| compound | space group | system | functional | remark | result | lab value |
|---|---|---|---|---|---|---|
| In5Sb4Bi | R3m | +2.4% biaxial strain in the (0001) plane, other dimensions held | PET-OMat-S+D3(BJ) (machine-learned potential) | - | energy relative to the unstrained cell 12.12 meV/atom; mean in-plane stress, positive in tension 2.051 GPa | - |
| α-tungsten disilicide | - | [100] axis strained uniaxially by -0.75% | PET-OMAD-S (machine-learned potential) | - | lowest optical phonon at the zone centre (negative if imaginary) 260.2 cm⁻¹ | - |
| NbZr2HfO8 | Pmm2 | [100] axis strained uniaxially by +3% | DFT (PBEsol) | - | lattice constant a 3.668 Å; lattice constant b 3.505 Å; lattice constant c 10.19 Å; density 7.373 g/cm³; mean distance to the nearest neighbour 2.059 Å; shortest distance from Hf to its first shell of neighbours 2.046 Å | - |
| AlInO3 | P63/mmc | - | DFT (PBE) | - | density 5.603 g/cm³; mean distance to the nearest neighbour 1.958 Å; lattice constant a 3.286 Å; lattice constant c 12.03 Å; mean distance from the Al site to its 5 nearest neighbours 1.898 Å | - |
| CoFeB | Pbcm | - | revPBE | - | net moment 1.06 μB per atom | - |
| rhombohedral bismuth ferrite | - | (0001)-plane biaxial strain: +3% | CHGNet 0.3.0 (machine-learned potential) | - | energy relative to the unstrained cell 12.60 meV/atom; mean in-plane stress, positive in tension 5.293 GPa | - |
| 14H-silicon carbide | P3m1 | - | DFT (PBE) | - | mean electron mass 0.47 electron masses | SiC (α, P63mc): electron mass = 0.6 m_e (averaged effective mass) |
| VTi2C3 | Immm | (100)-plane biaxial strain: -1% | DFT (PBEsol) | - | volume 9.3 Å³ per atom | - |
| CuNiRu | I4mm | [100] axis strained uniaxially by +1.5% | revTPSS | - | density of states within about 0.2 eV of the Fermi level 1.283 states/eV per atom; mean Fermi velocity 2.734 10⁵ m/s | - |
| PtAu7 | Fm-3m | - | r2SCAN meta-GGA | - | bulk modulus 167 GPa | - |
| Cd2TeS | P4/mmm | - | PET-OMat-S (machine-learned potential) | - | volume 25.1 Å³ per atom | - |
| alpha-lead(II) oxide | P4/nmm | - | r2SCAN+SOC | - | calculated band gap 1.47 eV | band gap = 1.92 eV (α-PbO litharge, tetragonal) |
| cubic BaF2 | Fm-3m | -3% biaxial strain in the (110) plane | MACE-MPA-0 (machine-learned potential) | - | lowest optical phonon at the zone centre (negative if imaginary) 159.0 cm⁻¹ | - |
| Rh2O3(II)-type gallium oxide | - | - | HSE06@PBE | - | calculated smallest direct gap 4.277 eV | Ga2O3 (β, C2/m): smallest direct gap = 4.9 eV (ARPES) |
| PdTiSi2 | P21/m | (100)-plane biaxial strain: +2.4% | PBEsol+SOC | - | density of states within about 0.2 eV of the Fermi level 0.345 states/eV per atom | - |
| MoFeGa | I4mm | +3.6% uniaxial strain along [001] | DFT (PBEsol) | doubtful | volume 13.0 Å³ per atom | - |
| MoNbN2 | Cm | - | PET-MAD-S 1.6 (machine-learned potential) | - | shear modulus (Hill average) 183.2 GPa; Young's modulus (Hill average) 453.4 GPa | - |
| CaBaHf2O6 | P4/mmm | - | DFT-LDA | doubtful: it includes the strain energy of another functional's geometry | energy of formation -3.68 eV per atom | - |
| Co4MoTi | P-6m2 | - | EAM (force field) | without LO-TO splitting | top optical phonon 401 cm⁻¹ | - |
| PdCo2 | C2/c | - | DFT (PBE) | - | density of states within about 0.2 eV of the Fermi level 0.945 states/eV per atom; spin polarisation near the Fermi level -72.15 %; largest spin moment on one atom 1.833 μB | - |
| pyrophanite (manganese titanate) | - | (0001)-plane biaxial strain: -4.5% | revTPSS | - | calculated smallest direct gap 1.417 eV | - |
| Ge3Si3N8 | R3 | (10-10)-plane biaxial strain: -2.4% | PET-OMat-S (machine-learned potential) | - | energy relative to the unstrained cell 17.19 meV/atom; mean in-plane stress, positive in tension -10.96 GPa | - |
| Al2LaGe2 | P-3m1 | - | DFT (PBE) | without LO-TO splitting | top optical phonon 277 cm⁻¹ | - |
| carbon | R-3m | (0001)-plane biaxial strain: +1.6% | rev-vdW-DF2 | - | lattice constant a 2.505 Å; lattice constant c 20.62 Å; density 2.136 g/cm³; mean distance to the nearest neighbour 1.446 Å; shortest distance from C to its first shell of neighbours 1.446 Å; longest distance from C to its first shell of neighbours 1.446 Å | unstrained C (phase not stated): density = 3.5 g/cm³ (293 K, higher of two allotrope values) |
| NiPtCu2 | R3m | - | EAM (force field) | - | bulk modulus 142 GPa | - |
| ZrHf3O8 | I-42m | [001] axis strained uniaxially by +3% | DFT (PBEsol) | - | lattice constant a 5.035 Å; lattice constant c 10.60 Å; density 9.325 g/cm³; mean distance to the nearest neighbour 2.058 Å; shortest distance from O to its first shell of neighbours 2.051 Å; longest distance from O to its first shell of neighbours 2.652 Å | - |
| natisite-type lithium titanium silicate | - | (001)-plane biaxial strain: -0.75% | PET-OMat-S (machine-learned potential) | - | energy relative to the unstrained cell 0.833 meV/atom; mean in-plane stress, positive in tension -1.697 GPa | - |
| GaInN2 | Cm | - | DFT (PBE) | - | calculated band gap 0.48 eV | In0.5Ga0.5N (alloy, wurtzite, P63mc): band gap = 1.75 eV (film, 295 K, optical absorption) |
| cubic sodium selenoantimonate | I-43m | - | DFT (PBEsol) | - | density 4.146 g/cm³; mean distance to the nearest neighbour 2.707 Å; lattice constant a 7.404 Å; mean distance from the Sb site to its 4 nearest neighbours 2.505 Å | a = 7.501 Å (cubic, synchrotron powder XRD) |
| AlInN2 | I-42d | - | DFT (PBE) | - | energy relative to the Pmc21 structure -5.15 meV/atom | - |
| AlGaBP3 | P63mc | - | PBE+D3(BJ) | - | energy of formation 0.09 eV per atom | - |
| Ta2C | R-3m | - | DFT-LDA | - | density of states within about 0.2 eV of the Fermi level 0.616 states/eV per atom; mean Fermi velocity 3.886 10⁵ m/s | - |